crystal, space group, system, theory, remark, result, measured
Pd-Mn-Pt-Ni compound Pd2MnPt3Ni2, Cmmm, -, PET-OMat-S (machine-learned potential), -, Hill shear modulus 67.11 GPa; VRH Young's modulus 176.6 GPa; Poisson's ratio (Voigt–Reuss–Hill average) 0.316; isotropic aggregate VP 4.188 km/s; shear sound speed (polycrystalline) 2.174 km/s; ΘD (elastic) 299.2 K, -
Li2BiPF12, P-1, in the Li2BiAsF12 lattice, PBEsol, -, conduction-band effective mass 2.05 m_e, -
TiSSe, Imm2, -, PBE+D3(BJ), -, mass per unit volume 4.460 g/cc; ⟨dNN⟩ 2.463 angstrom; lattice parameter a 3.382 angstrom; unit-cell edge length b 23.99 angstrom; cell parameter along the c axis 5.834 angstrom; mean bond length between the Ti site and its 6 nearest neighbours 2.494 angstrom, -
InAlPSb, R3m, +2% isotropic strain within the (0001) plane, r2SCAN, -, "strain energy per atom 8.730 meV atom⁻¹; average in-plane normal stress (+ tensile, − compressive) 2.477 GPa", -
CuGeO2, Cmc21, -, PBE+D3, -, electronic DOS in a window of about ±0.2 eV centered on the Fermi energy 0.316 states/eV per atom, -
MgAl2S4, Fd-3m, -, r2SCAN, -, computed VBM–CBM gap 2.98 eV, "MgAl2S4 (Pnma): band gap 4.14 eV (single crystal, 300 K, optical energy gap)"
Ge5C7, Cm, -, r2SCAN, -, electronic DOS in a window of about ±0.4 eV centered on the Fermi energy 0.093 states/eV per atom, -
ordered Sn1.5Ge1.5As4, R3, uniaxially strained by -3% along [0001], PBE, -, softest optical mode frequency at q = 0 (negative if unstable) 34.72 1/cm, -
Ta3C2 (tantalum carbide), P63/mmc, -, PBEsol, -, heat of formation -0.39 eV per atom, -
Mn-Fe-Co compound MnFe2Co2, Fmmm, -3% isotropic strain within the (001) plane, PBE, -, maximum distance from Mn to its first-shell neighbors 2.456 angstrom; ε⊥ (normal to the (001) plane) 2.080 %, -
LiBiO3 (lithium bismuth oxide), C2/m, -, MACE-MPA-0 (machine-learned potential), without LO-TO splitting, maximum zone-center phonon frequency (no LO-TO splitting) 572 1/cm, -
Ga4AlAs5, Cm, -2% uniaxial strain along [010], PET-MAD-S 1.6+D3(BJ) (machine-learned potential), -, atomic volume 22.2 Å³/atom, -
wurtzite ZnS, P63mc, -, SevenNet-0 (machine-learned potential), -, atomic volume 20.3 Å³/atom, volume 19.81 Å³/atom (diffraction)
Pd2HgCoO4 (palladium mercury cobalt oxide), C2/m, -, LDA, -, lattice parameter a 11.81 angstrom; unit-cell edge length b 2.805 angstrom; cell parameter along the c axis 5.966 angstrom; mass per unit volume 9.031 g/cc; ⟨dNN⟩ 1.921 angstrom; β angle of the conventional unit cell 93.42 degrees, -
BaRhAgAs2 (barium rhodium silver arsenide), I-4m2, -1.5% isotropic strain within the (001) plane, PBEsol, -, atomic volume 21.6 Å³/atom, -
Cu2AsCl, P-6m2, at p = 6 GPa, PBE+D3(BJ), -, volumetric change -10.32 %, -